YbTaO4 (C2/c): theory against experiment

Volume: calculated: GGA-PBE 12.29 Å³/atom; r²SCAN 11.87 Å³/atom | lab: 11.89 Å³/atom (diffraction)